formula	space group	case	functional	result	experiment
2H-Si0.5Ge0.5	-	-	GGA-PBEsol	elastic constant C33 191.6 GPa; elastic constant C44 45.37 GPa; Poisson's ratio (Hill average) 0.215; Vickers hardness (empirical estimate) 8.663 GPa; longitudinal speed of sound in a polycrystal 6.331 km/s; transverse speed of sound in a polycrystal 3.815 km/s	-
GaAlN2	I-42d	-	GGA-PBEsol	elastic constant C33 280.9 GPa; elastic constant C44 165.5 GPa; Poisson's ratio (Hill average) 0.258; Vickers hardness (empirical estimate) 16.97 GPa; longitudinal speed of sound in a polycrystal 8.525 km/s; transverse speed of sound in a polycrystal 4.867 km/s	-
CHfZr2	P63/mmc, hexagonal	-	r²SCAN	elastic constant C33 224.7 GPa; elastic constant C44 64.64 GPa; Poisson's ratio (Hill average) 0.241; longitudinal speed of sound in a polycrystal 5.298 km/s; transverse speed of sound in a polycrystal 3.096 km/s; elastic Debye temperature 386.5 K	-
Zn2STe	P3m1	-1% biaxial strain in the (0001) plane	GGA-PBEsol	elastic constant C33 126.8 GPa; elastic constant C44 21.22 GPa; energy relative to the unstrained cell 2.321 meV/atom; mean in-plane stress, positive in tension -1.232 GPa; Poisson's ratio (Hill average) 0.316; longitudinal speed of sound in a polycrystal 4.385 km/s	-
ordered AlP0.5Sb0.5	P-4m2, tetragonal	-	GGA-PBEsol	elastic constant C33 100.2 GPa; elastic constant C44 45.11 GPa; Poisson's ratio (Hill average) 0.274; Vickers hardness (empirical estimate) 5.434 GPa; longitudinal speed of sound in a polycrystal 5.734 km/s; transverse speed of sound in a polycrystal 3.202 km/s	-
ordered Hf0.5Zr0.5N	P4/nmm, tetragonal	-	GGA-PBEsol	elastic constant C33 606.8 GPa; elastic constant C44 126.6 GPa; Poisson's ratio (Hill average) 0.250; longitudinal speed of sound in a polycrystal 6.836 km/s; transverse speed of sound in a polycrystal 3.948 km/s; elastic Debye temperature 576.4 K	-
aluminium nitride	-	pressurized to 10 GPa	GGA-PBEsol	elastic constant C33 381.5 GPa; elastic constant C44 114.2 GPa; Poisson's ratio (Hill average) 0.286; longitudinal speed of sound in a polycrystal 10.84 km/s; transverse speed of sound in a polycrystal 5.931 km/s; elastic Debye temperature 914.0 K	AlN (P63mc) at ambient pressure: Poisson's ratio = 0.234 (polycrystal, ultrasonic), longitudinal speed of sound = 10400 m/s (single crystal, thickness extensional mode), transverse speed of sound = 6.4 km/s (from the single-crystal elastic constants); AlN (hexagonal, P63mc) at ambient pressure: C44 = 123 GPa (single crystal, extracted by fitting measured SAW data, surface acoustic wave velocities); AlN (wurtzite, P63mc) at ambient pressure: C33 = 395 GPa, Debye temperature = 1150 K
chalcopyrite silver aluminum ditelluride	-	-	GGA-PBEsol	elastic constant C33 62.65 GPa; elastic constant C44 23.78 GPa; highest zone-centre vibration of the computed cell 311.9 cm⁻¹; Poisson's ratio (Hill average) 0.343; longitudinal speed of sound in a polycrystal 3.686 km/s; transverse speed of sound in a polycrystal 1.802 km/s	-
CuAu-ordered GaAlAs2	P-4m2	-2.4% uniaxial strain along [001]	GGA-PBEsol	elastic constant C33 103.6 GPa; elastic constant C44 54.01 GPa; energy relative to the unstrained cell 3.007 meV/atom; uniaxial stress, positive in tension -1.706 GPa; Poisson's ratio (Hill average) 0.263; longitudinal speed of sound in a polycrystal 5.313 km/s	-
ordered Cd0.5Hg0.5S	P3m1, trigonal	-	GGA-PBEsol	elastic constant C33 93.59 GPa; elastic constant C44 13.85 GPa; Poisson's ratio (Hill average) 0.376; longitudinal speed of sound in a polycrystal 3.645 km/s; transverse speed of sound in a polycrystal 1.626 km/s; elastic Debye temperature 186.4 K	-
AsCa2I	R-3m, rhombohedral	-	GGA-PBEsol	elastic constant C33 51.76 GPa; elastic constant C44 19.38 GPa; highest zone-centre vibration of the computed cell 230.8 cm⁻¹; Poisson's ratio (Hill average) 0.242; longitudinal speed of sound in a polycrystal 3.978 km/s; transverse speed of sound in a polycrystal 2.320 km/s	-
AgCl	P63mc	-	GGA-PBEsol	elastic constant C33 39.12 GPa; elastic constant C44 2.02 GPa; Poisson's ratio (Hill average) 0.471; longitudinal speed of sound in a polycrystal 2.993 km/s; transverse speed of sound in a polycrystal 0.703 km/s; elastic Debye temperature 81.25 K	AgCl (cerargyrite, Fm-3m): Poisson's ratio = 0.41; AgCl (phase not stated): Debye temperature = 183 K (100 to 300 K, calorimetric, chosen to fit specific heat at 100-300 K); AgCl (rock salt, Fm-3m): longitudinal speed of sound = 3.114 km/s (295 K, Hill average of single-crystal elastic constants, ultrasonic pulse), transverse speed of sound = 1.194 km/s (293 K, Hill average of single-crystal constants, ultrasonic pulse)
OsO2	P42/mnm	at 2.5 GPa	GGA-PBEsol	elastic constant C33 712.1 GPa; elastic constant C44 102.4 GPa; Poisson's ratio (Hill average) 0.372	-
Al2Nb3W3	R32, rhombohedral	-	GGA-PBEsol	elastic constant C33 317.4 GPa; elastic constant C44 118.4 GPa; Poisson's ratio (Hill average) 0.300; longitudinal speed of sound in a polycrystal 5.508 km/s; transverse speed of sound in a polycrystal 2.943 km/s; elastic Debye temperature 388.1 K	-
AlCuTi2	P4mm, tetragonal	-	GGA-PBEsol	elastic constant C33 181.8 GPa; elastic constant C44 102.8 GPa; Drude plasma energy (mean over directions) 3.521 eV; Drude plasma energy (in the basal plane) 3.753 eV; Drude plasma energy (along c) 3.003 eV; resistivity times mean free path, ρλ (mean over directions) 11.90 10⁻¹⁶ Ω m²	-
CRuZr2	P63/mmc, hexagonal	-	r²SCAN	elastic constant C33 336.7 GPa; elastic constant C44 59.80 GPa; Poisson's ratio (Hill average) 0.308; longitudinal speed of sound in a polycrystal 6.083 km/s; transverse speed of sound in a polycrystal 3.205 km/s; elastic Debye temperature 426.9 K	-
thallium bismuth disulfide	R-3m, rhombohedral	-	GGA-PBEsol	elastic constant C33 63.51 GPa; elastic constant C44 31.83 GPa; Poisson's ratio (Hill average) 0.279; longitudinal speed of sound in a polycrystal 3.260 km/s; transverse speed of sound in a polycrystal 1.805 km/s; elastic Debye temperature 201.8 K	-
CaAlSiH	P3m1	-2% biaxial strain in the (0001) plane	GGA-PBEsol	elastic constant C33 63.64 GPa; elastic constant C44 43.32 GPa; energy relative to the unstrained cell 7.948 meV/atom; mean in-plane stress, positive in tension -3.885 GPa; Poisson's ratio (Hill average) 0.225; longitudinal speed of sound in a polycrystal 7.072 km/s	-
CuAu-ordered In0.5Ga0.5P	P-4m2, tetragonal	-	GGA-PBEsol	elastic constant C33 113.7 GPa; elastic constant C44 52.36 GPa; Poisson's ratio (Hill average) 0.273; Vickers hardness (empirical estimate) 6.094 GPa; longitudinal speed of sound in a polycrystal 5.342 km/s; transverse speed of sound in a polycrystal 2.984 km/s	-
LaRh2Si2	I4/mmm, tetragonal	-	GGA-PBEsol	elastic constant C33 189.4 GPa; elastic constant C44 101.9 GPa; Poisson's ratio (Hill average) 0.250; longitudinal speed of sound in a polycrystal 5.766 km/s; transverse speed of sound in a polycrystal 3.328 km/s; elastic Debye temperature 426.7 K	Debye temperature = 330 K
IrRu	P4/mmm, tetragonal	-	GGA-PBEsol	elastic constant C33 616.6 GPa; elastic constant C44 292.4 GPa; Drude plasma energy (mean over directions) 10.04 eV; Drude plasma energy (in the basal plane) 10.08 eV; Drude plasma energy (along c) 9.944 eV; resistivity times mean free path, ρλ (mean over directions) 3.928 10⁻¹⁶ Ω m²	-
C3Ti2Zr	I4/mmm, tetragonal	-	GGA-PBEsol	elastic constant C33 527.4 GPa; elastic constant C44 158.8 GPa; Poisson's ratio (Hill average) 0.213; longitudinal speed of sound in a polycrystal 9.232 km/s; transverse speed of sound in a polycrystal 5.573 km/s; elastic Debye temperature 826.0 K	-
AuPdSn	I4/mmm, tetragonal	-	GGA-PBEsol	elastic constant C33 228.5 GPa; elastic constant C44 17.51 GPa; Poisson's ratio (Hill average) 0.397; longitudinal speed of sound in a polycrystal 3.640 km/s; transverse speed of sound in a polycrystal 1.506 km/s; elastic Debye temperature 191.8 K	-
CHfN2Ta2	P3m1, trigonal	-	GGA-PBEsol	elastic constant C33 478.0 GPa; elastic constant C44 234.1 GPa; Drude plasma energy (mean over directions) 8.115 eV; Drude plasma energy (in the basal plane) 8.246 eV; Drude plasma energy (along c) 7.848 eV; resistivity times mean free path, ρλ (mean over directions) 6.786 10⁻¹⁶ Ω m²	-